Computed values

formula & space group & observed & functional & remark & result \\
\hline
CdF₄Sn & C2/c & - & r2SCAN meta-GGA & - & cell volume per atom 15 Å3/atom \\
−2%-strained (111)-oriented diamond with a mixed 2:1 nitrogen/hydrogen termination & - & - & DFT (PBEsol) & - & grafting energy 0.382 eV per site \\
ZIF built from Zn nodes and linkers having Cl in positions 2, 4 and 5 & - & - & our DFT code (PBE-D4) & - & volumetric elastic modulus 7.74 GPa; ε(0) 2.50; maximum diameter of a sphere that can be included 8.39 angstrom \\
1.4 µm of Ga2AsP, doped to 1.5e16 cm⁻³ & - & - & DFT (PBEsol) & - & ΔEf relative to the binaries 8.4 meV atom⁻¹ \\
LiPd₄Sr & Cmmm & - & DFT-LDA & - & cell volume per atom 17 Å3/atom \\
2-nm TiN containing Zr-doped Σ5(210) grain boundaries & - & - & VASP (PBEsol), unrelaxed & - & dissolution energy of Cu 0.0020 eV; Em(Cu) 0.978 eV; interfacial energy of the grain boundary 2.16 J m⁻² \\
VON & P4/nmm & - & r2SCAN+D4 & - & net magnetic moment μ 0.0 Bohr magnetons per atom \\
(100)-oriented Ba₃NPt surface & P2₁/c & - & r2SCAN+rVV10 & - & workfunction 2.4 eV \\
Si, doped with 10^18.7 cm⁻³ B, grown at 450 °C & - & - & VASP (PBEsol with hybrid band edges) & in holes, at the solubility limit & log10 of the doping limit in cm⁻³ 17.55 \\
Al₃₅Ga₁₀In₃N₄₈:Sn at a strain of −2% & - & - & HSE (32% exact exchange) & - & mixing energy with respect to the strain-free binaries 83 meV per cation \\
NaSbF4 & Cmm2 & - & DD-r2SCANH with spin-orbit coupling & - & theoretical band gap 7.1 eV \\
equimolar mixed monolayer of CN, F and P chemisorbed on C-terminated 3C-SiC(111) strained by −1.5% & - & - & HSE06 hybrid DFT & - & ionization potential 9.91 eV; electron affinity χ 7.77 eV \\
K2PtPb & Cmcm & - & r2SCAN+rVV10 & - & heat of formation -0.1 eV/atom \\
(100)-oriented zinc aluminum selenide surface & I-4 & - & HSE06, with the vacuum from r2SCAN+rVV10 & - & ionization energy (HSE06) 7.36 eV; depth of the HSE06 conduction band edge below the vacuum level at the most stable surface 3.91 eV \\
GaAs–GaP alloy (20% GaP) doped with Be to 10^19.9 cm⁻³ and grown at 1000 °C at anion share 0.53 & - & - & our DFT code (r2SCAN) & - & log10 of the free hole concentration p in cm⁻³ 19.87; supersaturation of the dopant -0.504 eV \\
Ti2Hg2O & P-3m1 & - & the learned potential PET-MAD, at its own relaxed structure and not DFT's & - & volume after relaxation with a machine learning potential 15.88 Å3/atom; MLFF-predicted E_form after MLFF relaxation -1.108 eV/atom; formation energy with respect to competing phases, with relaxations and energies from the same ML interatomic potential 85 meV atom⁻¹ \\
(110)-oriented Ga₂S₂Se surface & Imm2 & - & r2SCAN+rVV10 & - & electron affinity at the semilocal level 4.51 eV; semilocal ionization energy 5.63 eV \\
Cl₇GeTl & P-3 & - & vdW-DF-cx & - & cell volume per atom 32 Å3/atom \\
H₂N₃Th₃ & R3m & - & r2SCAN+rVV10 & - & ρ 9.87 g cm⁻³; cohesive energy of the solid 6.26 eV/atom; DOS at EF 0.24 per eV per atom \\
As₂MgSb₂ & P4₁2₁2 & - & r2SCAN meta-GGA & - & theoretical band gap 0.7 eV \\
RhGa (B2) at Ga richness 0.2 & - & - & our DFT code (PBE, five facets) & - & fraction of the surface made up of the dominant crystal faces 100 % \\
AlLi₂Pt & F-43m & volume = 13.47 Å³/atom (diffraction) & r2SCAN meta-GGA & - & cell volume per atom 14 Å3/atom \\
AgLi₅O₃ & C2/m & - & r2SCAN meta-GGA & - & cell volume per atom 10 Å3/atom \\
CsSiN2H & Immm & - & r2SCAN+rVV10 & - & heat of formation -0.8 eV/atom \\